Calculated properties

compound  symmetry  system  theory  remark  result  experimental value
B6LaV2  Immm  -  PBE  -  density 5.61 g/cm³; ΔE vs. competing phases 42 meV per atom; atomization energy per atom 6.49 eV/atom; total DOS at the Fermi energy 0.46 per eV per atom  -
CCdN2  P-6m2  -  r2SCAN+rVV10  -  density 4.92 g/cm³; atomization energy per atom 4.61 eV/atom  -
BaBiHgK  Pbcm  -  r²SCAN  -  V/N 38 Å^3/atom  -
B2CeIr2  Fddd  -  PBE  -  magnetization M 0.2 μ_B/atom  -
β-ITe  -  -  HSE06  -  calculated bandgap energy 1.3 eV  band gap 0.78 eV (β, single crystal, thermal gap from conductivity, electrical conductivity vs temperature)
BeO6SiTm2  P2_1/c  -  PBE  4f moments left out  magnetization M 0.0 μ_B/atom  -
GaPt2  Pnma  -  PBE  -  compression modulus 196 GPa  -
AsSiZr  P4/nmm  -  PBE  -  magnetization M 0.0 μ_B/atom  -
BaMn2O4  P21/m  -  r2SCAN+U+rVV10  -  density 5.36 g/cm³; ΔE vs. competing phases 18 meV per atom  -
TaNiGa  Cmcm  -  r2SCAN+rVV10  -  V/N 14 Å^3/atom  -
CoSeBr  Pmmn  -  r2SCAN+rVV10  -  density 5.76 g/cm³; ΔE vs. competing phases 96 meV per atom; atomization energy per atom 3.46 eV/atom; total DOS at the Fermi energy 0.18 per eV per atom  -
FeO  C2/c  -  B3LYP  -  calculated bandgap energy 2.5 eV  -
Mo4O49P8Th8  P1  -  r2SCAN+U  -  magnetization M 0.0 μ_B/atom  -
AsRb2Te3  P2  -  r2SCAN+rVV10  -  calculated bandgap energy 1.0 eV  -
As2O3  Pnn2  -  PBE  -  E_f -1.0 eV/atom  As2O3 (phase not stated): formation enthalpy -654.82 kJ/mol, or -1.3574 eV/atom (298 K)
TlGa2TeCl5  P-1  -  HSEsol  -  calculated bandgap energy 3.8 eV  -
Be3Fe  Pmmn  -  r²SCAN  -  largest atomic magnetic moment 1.14 Bohr magnetons; spontaneous magnetization 0.00 T; Fermi-level spin polarization magnitude 0.0 %; FM stabilisation energy against the most favourable competing order -77 meV per magnetic atom  -
Co3O14P4  P2_1/c  element: Li  r2SCAN+U  -  calculated electronic band gap with the voids filled by Li atoms 0.92 eV  -
AgMoNaO4  Cmcm  -  r²SCAN  -  density 4.65 g/cm³; atomization energy per atom 4.76 eV/atom  -
FeTh2S5  C2/c  share: 10  HSE06 with 10% exact exchange  -  E_g (HSE06, α = 10%) 1.33 eV  -
AsF7Ge  P1  -  rev-vdW-DF2  -  density 3.08 g/cm³  -
KAsSe2  Cc  -  rev-vdW-DF2  -  E_f -0.6 eV/atom  -
Br4LuNa  P2/c  -  r2SCAN+rVV10  -  E_f -2.0 eV/atom  -
ordered RuAs0.5P1.5  Pm  -  r²SCAN  -  density 6.76 g/cm³; ΔE vs. competing phases 14 meV per atom; atomization energy per atom 4.89 eV/atom  -
Cl2OPd2  I4_1/amd  -  HSE06  -  calculated E_g (direct) 2.73 eV  -
Ca3CrS4  Cmce  -  r2SCAN+rVV10  -  V/N 21 Å^3/atom  -
B2Fe3Ta  P6/mmm  -  r²SCAN  -  density 10.03 g/cm³; ΔE vs. competing phases 245 meV per atom; atomization energy per atom 5.89 eV/atom; total DOS at the Fermi energy 0.45 per eV per atom  -
SnSr2  Fm-3m  -  r2SCAN+rVV10  -  bulk modulus B 28 GPa; shear modulus 18 GPa; modulus of elasticity 44 GPa  -
AgCl3Mn  Cmc2_1  -  r2SCAN+rVV10  -  V/N 23 Å^3/atom  -
F3OPa  C2  -  r2SCAN+rVV10  -  magnetization M 0.0 μ_B/atom  -
B2Ir9W9  Imm2  -  PBE  -  density 19.73 g/cm³; atomization energy per atom 7.97 eV/atom; total DOS at the Fermi energy 0.49 per eV per atom  -
kieserite-type CoSO4·H2O  -  -  PBE  -  V/N 10 Å^3/atom  volume 9.86 Å³/atom (diffraction)